Compound  Symmetry  Case  Theory  Volume [Å³/atom]  measured
MgHgBeS3  Imm2  (001) biaxial strain, ε = -1.5%  DFT-LDA  19.5  -
Ca3GaAsO3  P63/mmc  -  MACE-MPA-0 (machine-learned potential)  20.4  -
Hf4ZnGaN2  P-6m2  -  SevenNet-0 (machine-learned potential)  15.7  -
LaPdIn2  Fm-3m  -  GGA-PBEsol  22.6  LaPdIn2 (Cmcm): volume 23.24 Å³/atom (diffraction)